rhombohedral Co7Mn2Sc3 (R-3m) by r2SCAN meta-GGA => shear modulus μ 39.8 GPa, E 109 GPa, Poisson coefficient 0.37, theoretical density 6.58 g/cm³, inverse volume compressibility 136 GPa, universal anisotropy index A^U 1.7
Pd3Pb2Se2 (R-3m) by r2SCAN meta-GGA => shear modulus μ 19.4 GPa, E 53.0 GPa, Poisson coefficient 0.36, theoretical density 9.73 g/cm³, inverse volume compressibility 62.9 GPa, universal anisotropy index A^U 0.83 [measured: Pd3Pb2Se2 (phase not stated): density = 9.89 g/cm³ (experimental density)]
triclinic C5H5N2NaO4 (P-1) by r²SCAN+rVV10 => shear modulus μ 8.4 GPa, E 22.4 GPa, Poisson coefficient 0.33, theoretical density 1.72 g/cm³, inverse volume compressibility 19.9 GPa, universal anisotropy index A^U 8.6
monoclinic ordered TiSe0.5S1.5 (Pm) by r²SCAN+rVV10 => shear modulus μ 27.5 GPa, E 67.0 GPa, Poisson coefficient 0.22, theoretical density 3.74 g/cm³, inverse volume compressibility 32.0 GPa, universal anisotropy index A^U 3.4
hexagonal Al5Rh2 (P6_3/mmc) by r2SCAN meta-GGA => shear modulus μ 85.2 GPa, E 213 GPa, Poisson coefficient 0.25, theoretical density 5.35 g/cm³, inverse volume compressibility 142 GPa, universal anisotropy index A^U 0.05
Ba2Pd7ZnP3 (I-4m2) by r2SCAN meta-GGA => shear modulus μ 32.6 GPa, E 88.1 GPa, Poisson coefficient 0.35, theoretical density 8.10 g/cm³, inverse volume compressibility 99.1 GPa, universal anisotropy index A^U 1.4
C14H15BrO (P21) by r²SCAN+rVV10 => shear modulus μ 4.2 GPa, E 11.3 GPa, Poisson coefficient 0.35, theoretical density 1.60 g/cm³, inverse volume compressibility 12.1 GPa, universal anisotropy index A^U 1.2
trigonal Ca2P7Pd12 (P-3) by r2SCAN meta-GGA => shear modulus μ 33.7 GPa, E 93.8 GPa, Poisson coefficient 0.39, theoretical density 7.98 g/cm³, inverse volume compressibility 139 GPa, universal anisotropy index A^U 0.33
tetragonal Au4GaSi3Sr2 (P-4m2) by r2SCAN meta-GGA => shear modulus μ 39.0 GPa, E 102 GPa, Poisson coefficient 0.31, theoretical density 9.18 g/cm³, inverse volume compressibility 90.7 GPa, universal anisotropy index A^U 0.30
Ca2PdAu (Fm-3m) by r2SCAN meta-GGA => shear modulus μ 23.8 GPa, E 62.7 GPa, Poisson coefficient 0.32, theoretical density 7.06 g/cm³, inverse volume compressibility 56.7 GPa, universal anisotropy index A^U 0.05
trigonal Au3MgY2 (P-3m1) by r2SCAN meta-GGA => shear modulus μ 20.0 GPa, E 55.9 GPa, Poisson coefficient 0.39, theoretical density 10.2 g/cm³, inverse volume compressibility 88.5 GPa, universal anisotropy index A^U 0.94
hexagonal Ga2HfNi4Sc (P-6m2) by r2SCAN meta-GGA => shear modulus μ 62.4 GPa, E 164 GPa, Poisson coefficient 0.32, theoretical density 8.74 g/cm³, inverse volume compressibility 150 GPa, universal anisotropy index A^U 0.08
tetragonal Cl8FeLi6 (I4/mmm) by r²SCAN+U => shear modulus μ 11.3 GPa, E 30.2 GPa, Poisson coefficient 0.34, theoretical density 2.35 g/cm³, inverse volume compressibility 30.7 GPa, universal anisotropy index A^U 11
monoclinic Ba5S6Y (C2/m) by r²SCAN+rVV10 => shear modulus μ 30.3 GPa, E 76.3 GPa, Poisson coefficient 0.26, theoretical density 4.46 g/cm³, inverse volume compressibility 52.7 GPa, universal anisotropy index A^U 1.0
monoclinic Au8Pd2Pt (C2/m) by r2SCAN meta-GGA => shear modulus μ 34.0 GPa, E 95.5 GPa, Poisson coefficient 0.41, theoretical density 17.8 g/cm³, inverse volume compressibility 169 GPa, universal anisotropy index A^U 0.84
monoclinic F7LaSn (P2_1) by r2SCAN meta-GGA => shear modulus μ 23.4 GPa, E 57.3 GPa, Poisson coefficient 0.22, theoretical density 4.29 g/cm³, inverse volume compressibility 29.8 GPa, universal anisotropy index A^U 4.2
tetragonal Fe5TiV4 (P4/mmm) by r2SCAN meta-GGA => shear modulus μ 91.2 GPa, E 217 GPa, Poisson coefficient 0.19, theoretical density 6.87 g/cm³, inverse volume compressibility 116 GPa, universal anisotropy index A^U 0.00
tetragonal Ge4In6Y11 (I4/mmm) by r2SCAN meta-GGA => shear modulus μ 44.9 GPa, E 111 GPa, Poisson coefficient 0.23, theoretical density 6.02 g/cm³, inverse volume compressibility 69.5 GPa, universal anisotropy index A^U 0.04
monoclinic iron metagermanate (FeGeO3) (C2/c) by r²SCAN+U => shear modulus μ 35.4 GPa, E 95.6 GPa, Poisson coefficient 0.35, theoretical density 4.74 g/cm³, inverse volume compressibility 97.6 GPa, universal anisotropy index A^U 0.89 [measured: FeGeO3 (phase not stated): bulk modulus = 90 GPa]
tetragonal MgPt6Y (P4/mmm) by r2SCAN meta-GGA => shear modulus μ 75.8 GPa, E 201 GPa, Poisson coefficient 0.33, theoretical density 16.5 g/cm³, inverse volume compressibility 195 GPa, universal anisotropy index A^U 0.32
tetragonal CaNiP2Rh (I-4m2) by r2SCAN meta-GGA => shear modulus μ 65.1 GPa, E 168 GPa, Poisson coefficient 0.29, theoretical density 5.87 g/cm³, inverse volume compressibility 134 GPa, universal anisotropy index A^U 0.38
Mn3CrSe6 (R3) by r2SCAN meta-GGA => shear modulus μ 28.2 GPa, E 75.0 GPa, Poisson coefficient 0.33, theoretical density 5.49 g/cm³, inverse volume compressibility 72.6 GPa, universal anisotropy index A^U 0.05
monoclinic Ca2Ga3Zn (Cm) by r2SCAN meta-GGA => shear modulus μ 42.4 GPa, E 102 GPa, Poisson coefficient 0.20, theoretical density 4.73 g/cm³, inverse volume compressibility 55.8 GPa, universal anisotropy index A^U 0.23
tetragonal Mg2NSnY (P4/mmm) by r2SCAN meta-GGA => shear modulus μ 69.1 GPa, E 165 GPa, Poisson coefficient 0.19, theoretical density 4.85 g/cm³, inverse volume compressibility 88.7 GPa, universal anisotropy index A^U 0.55
VCr2 (I4/mmm) by r2SCAN meta-GGA => shear modulus μ 89.3 GPa, E 212 GPa, Poisson coefficient 0.19, theoretical density 6.72 g/cm³, inverse volume compressibility 113 GPa, universal anisotropy index A^U 0.23
cubic Cr2W (Fd-3m) by r2SCAN meta-GGA => shear modulus μ 77.1 GPa, E 213 GPa, Poisson coefficient 0.38, theoretical density 12.4 g/cm³, inverse volume compressibility 296 GPa, universal anisotropy index A^U 2.5
trigonal AlCr8HfTa2 (P3m1) by r2SCAN meta-GGA => shear modulus μ 84.7 GPa, E 226 GPa, Poisson coefficient 0.33, theoretical density 9.98 g/cm³, inverse volume compressibility 228 GPa, universal anisotropy index A^U 0.06
Sr2Mg16Zn (R3m) by r2SCAN meta-GGA => shear modulus μ 23.3 GPa, E 57.2 GPa, Poisson coefficient 0.22, theoretical density 2.18 g/cm³, inverse volume compressibility 34.6 GPa, universal anisotropy index A^U 0.13
orthorhombic AsBa4OP (Cmcm) by r²SCAN+rVV10 => shear modulus μ 23.6 GPa, E 60.2 GPa, Poisson coefficient 0.28, theoretical density 4.99 g/cm³, inverse volume compressibility 44.7 GPa, universal anisotropy index A^U 0.35
cubic dithallium trioxide by r2SCAN meta-GGA => shear modulus μ 33.9 GPa, E 93.6 GPa, Poisson coefficient 0.38, theoretical density 10.2 g/cm³, inverse volume compressibility 129 GPa, universal anisotropy index A^U 0.07 [measured: density = 10.2 g/cm³, bulk modulus = 147 GPa (powder, equation of state)]
Ca4Ag3Sn (R-3m) by r2SCAN meta-GGA => shear modulus μ 23.0 GPa, E 58.2 GPa, Poisson coefficient 0.26, theoretical density 4.85 g/cm³, inverse volume compressibility 40.9 GPa, universal anisotropy index A^U 0.43
hexagonal CuGa3Ge2Mg3 (P-62m) by r2SCAN meta-GGA => shear modulus μ 33.7 GPa, E 87.5 GPa, Poisson coefficient 0.30, theoretical density 5.21 g/cm³, inverse volume compressibility 72.0 GPa, universal anisotropy index A^U 0.35